Simulation summary

With r2SCAN, we obtain for a monoclinic Ag2HgSiTeSe3(010) slab [No. 8] a r2SCAN-calculated energy of nondissociative adsorption of CH4 of -0.12 eV.
With r2SCAN, we obtain for triclinic CoNi7Si8 [No. 2] a formation energy per atom of -0.47 eV atom⁻¹.
With r2SCAN, we obtain for orthorhombic Sc4SbS2 [No. 63] an elongation of the Wulff shape of 1.24, a particle flatness (Wulff model) of 1.02, a Wulff area fraction of the main facet family of 57 %, a weighted surface energy of the Wulff shape of 0.912 J/m2, an energy of formation for a particle 5 nanometres in size of -1.426 eV atom⁻¹ and a sphericity of the Wulff shape of 0.89.
With an estimate of Ce³⁺'s light (r2SCAN+U ΔSCF and a learned potential's force constants), we obtain for La3Al5O12 garnet an estimated Ce³⁺ Stokes shift of 0.35 eV and a predicted full width at half maximum of each of the two Ce³⁺ emission sub-bands at 300 K of 263 meV.
Calculations on orthorhombic Y2NiGe [No. 38] with r2SCAN yield a shear elastic modulus of 41 GPa and a modulus of elasticity of 106 GPa.
With r2SCAN+rVV10, we obtain for the (110) surface of Pb2Tb2O7 [Fd-3m] (remark: 4f levels left out) a CBM depth below vacuum (semi-local functional) of 4.63 eV and a semilocal IP of 6.12 eV.
With OFR2, we obtain for rhombohedral Zr4C3N [No. 166] a density of 6.76 g cm⁻³ and a D(E_F) of 0.16 per eV per atom.
With r2SCAN+rVV10, we obtain for the (10-1) surface of Bi2AsS2 [P-1] (atoms: as cut) a semilocal IP of 4.72 eV and a CBM depth below vacuum (semi-local functional) of 4.04 eV.
With r2SCAN+rVV10, we obtain for tetragonal Sr2SnO4 [No. 138] an atomic volume of 14.7 Å³ per atom.
Calculations on a rhombohedral K2Si(01-12) slab [No. 166] with r2SCAN+rVV10 yield a vacuum work function of 2.13 eV.
With HSE06, we obtain for trigonal CaMgZnN2 [No. 156] (anion: N) a hydrolysis energy (forming NH3) of -2.50 eV per H₂O.
With LDA, we obtain for a tetragonal Hf4TaN4(101) slab [No. 87] a vacuum work function of 3.59 eV.
Calculations on rhombohedral Sc2O3 [No. 167] with a fit to the RPA's screening (on r2SCAN's bands) yield a screening wavenumber of 1.46 Å⁻¹.
With r2SCAN+rVV10, we obtain for cubic Rb2NaInBr6 [No. 225] a net magnetization of 0.00 μB/atom.
With r2SCAN, we obtain for the (10-1) surface of Bi15ScO24 [P1] a surface energy of 0.21 J/m2.
Calculations on trigonal CoCu3Ga6 [No. 156] with r2SCAN yield a density of 7.74 g cm⁻³, an energy above the convex hull of competing phases of 18 meV per atom, a cohesive energy of 3.47 eV atom⁻¹ and a D(E_F) of 0.23 per eV per atom.
With r2SCAN+U, we obtain for rhombohedral Ba3Ru2O9 [No. 166] a shear elastic modulus of 49 GPa and a modulus of elasticity of 127 GPa.
With r2SCAN, we obtain for monoclinic Ti4InN [No. 12] a computed bandgap of 0.00 eV.
With r2SCAN, we obtain for benitoite-type KCaP3O9 a shear elastic modulus of 22 GPa and a modulus of elasticity of 58 GPa.
Calculations on Y6BiS4 [Cmcm] with r2SCAN+rVV10 yield a bulk elastic modulus of 85 GPa.
With r2SCAN+rVV10, we obtain for tetragonal Cu2InBSe4 [No. 82] an atomic volume of 20.3 Å³ per atom.
Calculations on SmInS3 [Pnma] with HSE06 yield a formation energy per atom of -1.43 eV atom⁻¹.
With r2SCAN with independent particles and HSE06's gap, we obtain for ZrCuSiAs-type LaZnAsO (gap: HSE06, wavelength: 589, thickness: 500) a polarization-dependent absorption edge shift of 0.61 eV, an abs. coeff. (589 nm) of 0.03 per μm, a theoretical maximum solar cell efficiency for a film 500 nm thick of 6.1 % and an ion-clamped dielectric constant within the independent-particle approximation (IPA) of 8.64.
With r2SCAN+rVV10, we obtain for tetragonal CeC2 a maximum local magnetic moment of 0.68 μB, a volume magnetization μ_0M of 0.00 T, a magnitude of the spin polarization at the Fermi level of 0.00 % and an energetic preference for ferromagnetism over the lowest-lying alternative ordering of -15 meV per magnetic atom. As measured, it has an ordered moment of 1.74 μB (for Ce, 5 K, neutron powder diffraction).
With the study of a defect (r2SCAN, against HSE06's band edges), we obtain for an O-site vacancy (V_O) in orthorhombic perovskite NdLuO3 an O vacancy formation energy under O-poor conditions with the Fermi level at mid-gap of -0.06 eV.
Calculations on an orthorhombic La2IrCu3(011) slab [No. 59] with r2SCAN yield a surface energy of 0.95 J/m2.
Calculations on Ag2SiSe2S [Cmc21] with HSE06+D3 yield an atomic volume of 22.3 Å³ per atom.
With r2SCAN, we obtain for a tetragonal Ti6CN2(103) slab [No. 136] a vacuum work function of 2.93 eV.
With r2SCAN+U+rVV10, we obtain for a cubic Rb2NaMoCl6(111) slab [No. 225] (remark: may be polar) a surface energy of 0.51 J/m2.
Calculations on huntite-type ErFe3(BO3)4 [No. 155] with r2SCAN+U yield a density of 4.77 g cm⁻³ and an energy above the convex hull of competing phases of 23 meV per atom.
With r2SCAN+rVV10, we obtain for a monoclinic RbTaO3(110) slab a surface energy of 0.68 J/m2.
Calculations on tetragonal Sc2S [No. 129] with PBEsol yield a bulk elastic modulus of 77 GPa.